DFT results

Q: What does optPBE-vdW give for Cu3 Ru1 (I4/mmm)?
A: The calculated E_g is 0.0 eV.

Task: estimate the optB86b-vdW result for Al1 Co4 Ga1 Ge1 In1 (Pmm2).
Answer: calculated E_g 0.0 eV

Task: estimate the DFT-LDA result for ordered Mg0.5Zn0.5O (R-3m) (uniaxial [0001] strain of -0.8%).
Answer: calculated E_g 2.7 eV
Experiment gives Mg0.5Zn0.5O (alloy, P63mc) a band gap of 4.5 eV (film).

Task: estimate the HSEsol+SOC result for ordered Ba0.5Ca0.5As (P-6m2) (uniaxial [1-100] strain of -1%).
Answer: calculated E_g 0.4 eV

Task: estimate the DFT (PBEsol) result for Cu1 Na2 Rb1 S2 (I4/mmm).
Answer: calculated E_g 1.8 eV

Q: What does LAK give for PbO (lead(II) oxide) (Pnma) (biaxial ε_∥ = -1%, (100) plane)?
A: The calculated E_g is 2.2 eV.
Experiment gives unstrained PbO (tetragonal alpha-PbO (litharge), P4/nmm) a band gap of 1.8 eV (single crystal, reflectivity).

Task: estimate the hybrid DFT (HSE06) result for Pt1 Ti2 (C2/m).
Answer: calculated E_g 0.0 eV

Q: What does hybrid DFT (HSE06) give for Ca1 N4 Sr1 Zr2 (P4mm)?
A: The calculated E_g is 2.4 eV.